First-principles data

- SnPbSSe in Pmn21, periodic 4/4 multilayer: rVV10 mean electron mass 0.28 m_e
- Cs2Na2TeS in P4mm, 1 + 1 superlattice: GW (G0W0@LDA) calculated band gap 3.06 eV
- Ta2SnPbS4 in P-6m2, periodic 2/2 multilayer: PBEsol energy of formation -0.95 eV/atom
- GeBrI, free-standing 2D crystal: rev-vdW-DF2 lattice constant a 4.128 Å, mean distance to the nearest neighbour 2.899 Å, height between the outermost atoms 3.385 Å
- Sc2TaNbAuAg in Cm, 1 + 1 superlattice: PBE mean distance from Nb to its 12 nearest neighbours 3.005 Å, mean distance from Ta to its 12 nearest neighbours 3.004 Å
- TaNbGa6 in Cmmm, 1 + 1 superlattice: PET-OMat-S (machine-learned potential) shear modulus (Hill average) 78.26 GPa, Young's modulus (Hill average) 194.2 GPa
- HfTiNb2N4 in P2/m: PBEsol calculated band gap 0.00 eV
- α-ThSi2-type LaSi2 in I41/amd: PBE+D3 density of states within about 0.4 eV of the Fermi level 0.481 states/eV per atom
- BiInSeTe2, sheet, two layers, turned 180°, Te over In: PBEsol+D3 (remark: doubtful) electron affinity 5.24 eV
- BiSbSTe2, sheet, two layers, turned 180°, Te over S: PBE+D3(BJ) calculated smallest direct gap 0.609 eV
- Ta2MoCo in Fm-3m: revPBE density of states within about 0.4 eV of the Fermi level 0.682 states/eV per atom, spin polarisation near the Fermi level 32.64 %, largest spin moment on one atom 1.003 μB
- MnNi3Al2Zn2 in P4mm, periodic 2/2 multilayer: PBEsol density of states within about 0.4 eV of the Fermi level 0.504 states/eV per atom, spin polarisation near the Fermi level -15.20 %, largest spin moment on one atom 2.465 μB
- PbHgTe2, free-standing 2D crystal, two monolayers stacked with a 180° twist, tellurium above tellurium: MACE-MPA-0+D3(BJ) (machine-learned potential) binding energy of the two layers 0.186 J/m²
- zinc-blende AlAs in F-43m: SevenNet-0 (machine-learned potential) volume 23.5 Å³/atom; vs experimental value: volume 22.67 Å³/atom (diffraction)
- AlCdC2Ni6 in P4/mmm, periodic 2/2 multilayer: MACE-MPA-0 (machine-learned potential) energy of formation -0.10 eV/atom
- SnSi2CGe2 in Imm2: PBEsol density of states within about 0.4 eV of the Fermi level 0.208 states/eV per atom
- PtNiCu in P3m1: PET-OMat-S (machine-learned potential) energy of formation -0.03 eV/atom
- GaSe, free-standing 2D crystal: HSE06 calculated smallest direct gap 3.056 eV
- Ba2F2IBr in P4mm, periodic 1/1 multilayer: LDA mean electron mass 0.49 m_e
- In2NAs in P-4m2: optB88-vdW energy of formation 0.06 eV/atom
- PtS2, sheet, two layers, turned 180°, S over S: PBE+D3(BJ) ionization energy 6.03 eV
- GeSnSSe in P4/mmm: PET-OMat-S (machine-learned potential) bulk modulus 59 GPa
- NiBr2, free-standing 2D crystal: PBE net moment 0.67 μB/atom
- YFeCuNi3 in P-6m2: PBEsol density of states within about 0.4 eV of the Fermi level 0.860 states/eV per atom, spin polarisation near the Fermi level -41.37 %, largest spin moment on one atom 2.391 μB